compound & space group & system & functional & result & lab value \\
\hline
CaHfN2 & I-42d, no. 122 & - & HSE & calculated minimum direct band gap 3.741 eV; hole effective mass m_h* harmonically averaged over directions 1.258 m_0 & - \\
wurtzite BN & - & -4.5% axial strain in the [11-20] direction & GGA-PBEsol & calculated minimum direct band gap 7.628 eV & BN (hexagonal (h-BN), P63/mmc): smallest direct gap 6.4 eV (film, 300 K, photocurrent spectroscopy) \\